Compound, Space group, System, Theory, Remark, Result, expt.
Ca2ScNbO6, I4/m, -, CHGNet 0.3.0+D3(BJ) (machine-learned potential), without LO-TO splitting, highest zone-center phonon frequency 853 cm-1, -
Nb2SSe3, P-6m2, "+1.5% biaxial strain in the (0001) plane, other dimensions held", PBE+D3(BJ), -, mean distance to the nearest neighbour 2.564 Å; shortest distance from Se to its first shell of neighbours 2.601 Å; longest distance from Se to its first shell of neighbours 2.621 Å, -
stannous oxide, -, "two-dimensional (2D) nanosheet, +4.8% uniaxial strain along a shortest lattice vector", PBE, -, ionization energy 5.32 eV, -
Ga2Se2Te, -, two-dimensional (2D) nanosheet, MS2, -, density of states at the Fermi level 0.261 states/eV per atom, -
NaNbO3, R3c, -0.75% uniaxial strain along [0001], PBE, doubtful, mean electron effective mass 1.00 m_e, -
ordered WSi1.5Ge0.5, Amm2, +1.6% biaxial strain in the (001) plane, r²SCAN, -, "density of states within about 0.2 eV of the Fermi level 0.089 states/eV per atom; energy relative to the unstrained cell 10.72 meV/atom; mean in-plane stress, positive in tension 7.617 GPa", -
InGaAlN3, Cm, +2.4% biaxial strain in the (010) plane, revPBE, -, calculated band gap 0.93 eV, -
In2PBr, -, "two-dimensional (2D) nanosheet, -1.2% biaxial strain in its plane", PBE+D3(BJ), -, "energy relative to the unstrained cell 2.010 meV/atom; mean in-plane stress, positive in tension -1.024 N/m", -
YSc2In2N5, Imm2, -1% biaxial strain in the (001) plane, r²SCAN, -, volume 12.4 Å³/atom, -
MoGe, P213, +1% biaxial strain in the (001) plane, PBEsol, -, "density of states within about 0.2 eV of the Fermi level 0.743 states/eV per atom; energy relative to the unstrained cell 3.864 meV/atom; mean in-plane stress, positive in tension 3.962 GPa", -
CuSn3, C2/m, -, PBEsol, -, density of states within about 0.2 eV of the Fermi level 0.449 states/eV per atom, -
Mo3WS8, Imm2, +1% biaxial strain in the (010) plane, PET-OMAD-S+D3(BJ) (machine-learned potential), -, volume 16.6 Å³/atom, -
lead tetroxide, P42/mbc, +2% uniaxial strain along [100], PET-OMAD-S (machine-learned potential), -, volume 18.8 Å³/atom, "unstrained Pb3O4 (P42/mbc): volume = 18.20 Å³/atom (293 K, diffraction)"
Au2Ag3Pd3In2, Pm, Pm order with 29% unlike pairs, PET-OMAD-S (machine-learned potential), -, energy relative to the Pm order with 67% unlike pairs 8.994 meV/atom, -
SnSiO4, P2, +1.6% biaxial strain in the (100) plane, rigid-ion Morse (force field), -, "energy relative to the unstrained cell 1.380 meV/atom; mean in-plane stress, positive in tension 0.965 GPa", -
rock-salt calcium sulphide, -, -, PBE, -, lattice constant a 5.717 Å; density 2.564 g/cm³; mean distance to the nearest neighbour 2.859 Å; shortest distance from Ca to its first shell of neighbours 2.859 Å; longest distance from Ca to its first shell of neighbours 2.859 Å, "a = 5.69 Å (powder, X-ray diffraction), density = 2.602 g/cm³ (rock salt, 298 K, X-ray density)"